First-principles data

| compound | symmetry | case | functional | result | expt. |
|---|---|---|---|---|---|
| ScInAl4N6 (scandium indium aluminum nitride) | #8 | (001)-plane biaxial strain: +1.5% | CHGNet 0.3.0+D3(BJ) (machine-learned potential) | V/N 11.8 Å³/atom | - |
| CoPt3Si8 (cobalt platinum silicide) | #65 | - | DFT (PBE) | V/N 15.4 Å³/atom | - |
| Sn2PbSiGe4 | #6 | - | PET-OMat-S (machine-learned potential) | V/N 28.7 Å³/atom | - |
| cubic boron arsenide | - | - | LAK | G_Hill 139.4 GPa; Young's modulus (Voigt–Reuss–Hill average) 312.0 GPa; C11 289.2 GPa; C12 60.14 GPa; C44 159.0 GPa | shear modulus 128 GPa (zincblende, single crystal, averaged), Young's modulus 388 GPa (cubic, single crystal), C11 285 GPa (cubic, single crystal, 298 K), C12 79.5 GPa (cubic, single crystal, 298 K), C44 149 GPa (zinc blende, single crystal, 300 K, picosecond ultrasonics with literature bulk modulus) |
| Pb2ZrNbO6 (lead zirconium niobium oxide) | #123 | Pmmm initial structure | SevenNet-0 (machine-learned potential) | ΔHf -2.18 eV/atom | - |
| Nb2V2CN3 | #44 | - | r2SCAN meta-GGA | d_max from Nb to its first coordination shell 2.214 Å | - |
| Ti3TaNb2C6 (titanium tantalum niobium carbide) | #187 | - | DFT (PBEsol) | V/N 11.4 Å³/atom | - |
| carbon | #227 | (001)-plane biaxial strain: +2% | HSE06@PBE | computed direct band gap 6.376 eV | unstrained C (diamond, Fd-3m): smallest direct gap 7.3 eV |
| CdZnS2 | P-4m2 | +0.75% biaxial strain in the (001) plane | DFT (PBEsol) | lattice constant a 3.963 Å; cell length c 5.600 Å; density ρ 4.568 g/cm^3; average nearest-neighbor distance ⟨dNN⟩ 2.387 Å; minimum first-shell coordination distance d_min of Cd 2.513 Å; d_max from Cd to its first coordination shell 2.513 Å | - |
| Nb3AsP2 | #8 | Cm atomic arrangement with 25% mixed pairs | DFT (PBEsol) | density ρ 7.162 g/cm^3; average nearest-neighbor distance ⟨dNN⟩ 2.528 Å; lattice constant a 11.86 Å; unit cell dimension b 3.356 Å; cell length c 10.09 Å; lattice angle β of the conventional cell 106.4 degrees | - |
| rock-salt titanium nitride | #225 | (001)-plane biaxial strain: +3.6% | DFT (PBE) | density ρ 5.069 g/cm^3; average nearest-neighbor distance ⟨dNN⟩ 2.092 Å; minimum first-shell coordination distance d_min of Ti 2.092 Å; d_max from Ti to its first coordination shell 2.201 Å; strain along the (001) plane normal -1.547 % | unstrained TiN (Fm-3m): density 5.43 g/cm³ (theoretical density) |
| MoSeTe | #187 | (0001)-plane biaxial strain: -0.75% | DFT (PBE) | computed Eg 0.49 eV | - |
| WMo2N3 (tungsten molybdenum nitride) | #187 | (11-20)-plane biaxial strain: -2% | r2SCAN meta-GGA | lattice constant a 2.818 Å; cell length c 16.80 Å; density ρ 11.80 g/cm^3; average nearest-neighbor distance ⟨dNN⟩ 2.146 Å; minimum first-shell coordination distance d_min of Mo 2.141 Å; d_max from Mo to its first coordination shell 2.179 Å | - |
| ordered Sc0.75Ga0.25N | #166 | - | DFT (PBEsol) | computed direct band gap 1.491 eV | - |
| ordered Hf0.75Zr0.25N | #44 | -1% uniaxial deformation along [010] | DFT (PBE) | density of states within about 0.2 eV of the Fermi energy 0.241 states/eV per atom; strain energy per atom 1.854 meV/atom; σ_uniaxial (tensile > 0) -5.043 GPa | - |
| TaW2 intermetallic | #69 | +2% uniaxial deformation along [100] | EAM (force field) | strain energy per atom 5.595 meV/atom; σ_uniaxial (tensile > 0) 5.379 GPa | - |
| ordered PbS0.5Se0.5 | #123 | - | r2SCAN meta-GGA | bulk modulus K 55 GPa | - |
| TlPI4 | #65 | - | DFT (PBEsol) | ΔHf -0.34 eV/atom | - |
| α-titanium | - | (0001)-plane biaxial strain: +2.4% | PET-MAD-S 1.6 (machine-learned potential) | V/N 18.0 Å³/atom | unstrained Ti (P63/mmc): volume 17.66 Å³/atom (diffraction) |
| h-BN | P63/mmc | - | rev-vdW-DF2 | lattice constant a 2.513 Å; cell length c 6.567 Å; density ρ 2.296 g/cm^3; average nearest-neighbor distance ⟨dNN⟩ 1.451 Å | a = 2.51, c = 6.69 Å (hexagonal, graphite-like (B12)), density 2.27 g/cm³ (h-BN) |
| ordered Hf0.5Zr0.5S2 | #164 | - | LDA+U | computed Eg 0.58 eV | - |
| ordered Ni3Ga0.5Al0.5 | #123 | P = 4.5 GPa | DFT (PBEsol) | ΔV/V0 -2.072 % | - |
| zinc metasilicate | #72 | initial structure: C2/c | DFT (PBE) | bulk modulus K 115 GPa | ZnSiO3 (ilmenite): bulk modulus 216 GPa (K' assumed 4, static compression XRD) |
| wurtzite AlAs | P63mc | +1.2% biaxial strain in the (10-10) plane | DFT (PBEsol) | cell length c 6.668 Å; density ρ 3.635 g/cm^3; average nearest-neighbor distance ⟨dNN⟩ 2.461 Å; minimum first-shell coordination distance d_min of Al 2.461 Å; d_max from Al to its first coordination shell 2.488 Å; strain along the (10-10) plane normal -0.810 % | unstrained AlAs (F-43m): density 3.73 g/cm³ (300 K) |